Calculated properties

In experiments on ZnSe (F-43m), the volume is 22.55 Å³/atom (diffraction). hexagonal ZnSe (P6₂22) was studied in r²SCAN+D3(BJ), where its volume per atom equals 20.2 A^3/atom. rhombohedral ZnHg₄Se₂Te₃ (R3m) was studied in PET-OMat-S+D3(BJ) (machine-learned potential), where its second-order elastic constant C44 equals 12.64 GPa, its Voigt-Reuss-Hill Poisson ratio ν_VRH equals 0.360, its longitudinal wave velocity of the polycrystalline aggregate equals 2.858 km s⁻¹, its aggregate shear-wave velocity V_S equals 1.338 km s⁻¹ and its Debye temperature from elastic constants equals 142.0 K. monoclinic BiSbSe₂Te (P2₁/m) (under 1 GPa pressure) was studied in HSE06+D3(BJ), where its wavenumber of the lowest-lying optical phonon at the Brillouin zone centre (negative if imaginary) equals 42.60 cm-1. Within HSE06, cubic Cu₄TiMg (F4̄3m) is found to have a volume per atom of 13.9 A^3/atom.